Computed values

[rev-vdW-DF2] tetragonal BiOCl in P4/nmm: net magnetic moment = 0.00 μB/atom
[r2SCAN+U+rVV10] NiMnO₂(OH)₂ in No. 6: volume = 8.5 Å³/atom
[r2SCAN] NaBF4 in P-43m: net magnetic moment = 0.00 μB/atom
[r2SCAN+U] CrSO₄ in No. 15: calculated least direct gap = 2.15 eV
[r2SCAN] ZrNbGa in No. 129: formation energy = -0.50 eV/atom
[r2SCAN] VRu2Rh in Cmcm: largest atomic moment = 0.55 μB, magnetisation = 0.08 T, size of the spin polarisation at Fermi level = 1 %, lead of parallel spins over the best other order = 7 meV per magnetic atom
[r2SCAN+U+rVV10] CoMoCl₅ in No. 67: net magnetic moment = 0.00 μB/atom
[r2SCAN] BaRh₂BiSb in No. 107: density = 8.70 g/cm³, cohesive energy = 4.18 eV/atom, states at Fermi level = 0.74 per eV per atom
[r2SCAN] CaLaCoO₄ in No. 129, no spin: calculated least direct gap = 0.84 eV
[r2SCAN+U] Mn₃Ti₅O₁₂ in No. 1: largest atomic moment = 4.14 μB, magnetisation = 0.16 T, lead of parallel spins over the best other order = -22 meV per magnetic atom
[HSE06] Ra₂SrMoO₆ in No. 186: calculated least direct gap = 3.91 eV
[r2SCAN] MnPSe₄ in No. 82: calculated band gap = 0.00 eV
[r2SCAN] V₄SiB₄ in No. 71: shear modulus = 165.7 GPa, Young's modulus = 410 GPa
[r2SCAN+rVV10] CsTl2VO4 in P21/m: energy above competing phases = 1 meV/atom
[PBE] RbVO₂ in No. 122: largest atomic moment = 1.41 μB, magnetisation = 0.33 T, size of the spin polarisation at Fermi level = 100 %, lead of parallel spins over the best other order = 40 meV per magnetic atom
[PBEsol, Reuss's bound at 300 K] V₄O₇(OH) in No. 6: Reuss bulk modulus at 300 K by PBEsol = 187 GPa
[r2SCAN+rVV10] manganese chromate (MnCrO₄) in No. 109: volume = 9.2 Å³/atom; vs measured: MnCrO4 (Cmcm): volume = 12.84 Å³/atom (298 K, diffraction)
[HSE06] Li₂CrO₃ in No. 70: largest atomic moment = 1.65 μB, magnetisation = 0.00 T, lead of parallel spins over the best other order = -8 meV per magnetic atom
[PBE] Cr2CN in P-6m2: bulk modulus = 354 GPa
[r2SCAN] ZnVSiO₄ in No. 74: largest atomic moment = 2.09 μB, magnetisation = 0.00 T, lead of parallel spins over the best other order = -277 meV per magnetic atom
[r2SCAN+rVV10] MgMnSe₂ in No. 33: net magnetic moment = 0.00 μB/atom
[PBE] Cs₂MgPb₄ in No. 4, no spin: density = 5.42 g/cm³, cohesive energy = 2.27 eV/atom
[r2SCAN] CaSb2 in P21/m: volume = 29.4 Å³/atom
[r2SCAN+rVV10] Cs₂BeMn₂Te₄ in No. 132: spin polarisation of a current along its best direction = 0.0 %, largest altermagnetic splitting = 0.00 eV, mean altermagnetic splitting = 0.000 eV, lead of the best altermagnetic order over the best other = -2.0 meV per magnetic atom
[r2SCAN] orthorhombic perovskite barium cerate in No. 62: density = 6.61 g/cm³, energy above competing phases = 98 meV/atom, cohesive energy = 6.24 eV/atom; vs measured: density = 6.355 g/cm³ (perovskite type, X-ray cell volume)
[r2SCAN+rVV10] K₂MgZrS₄ in No. 10: energy to give off solid S = 2.40 eV per S atom, mass that the first step gives off as S = 10.0 %
[HSE06] NaAuS₂ in No. 47: calculated least direct gap = 1.53 eV, density = 5.07 g/cm³, energy above competing phases = 95 meV/atom
[PBE] ThCu₂P₂ in No. 164: calculated least direct gap = 0.57 eV
[PBE] Mg2Cu3Si in P63/mmc: volume = 14.4 Å³/atom
[PBE] CsTl₂Cl₃ in No. 164: net magnetic moment = 0.00 μB/atom
[HSE06] BiCuP₂Se₆ in No. 148: calculated least direct gap = 2.17 eV; vs measured: BiCuP2Se6 (P-31c): band gap = 1.2 eV (powder, 295 K, diffuse reflectance)
[r2SCAN+rVV10] ScInTe3 in Fddd: volume = 31.4 Å³/atom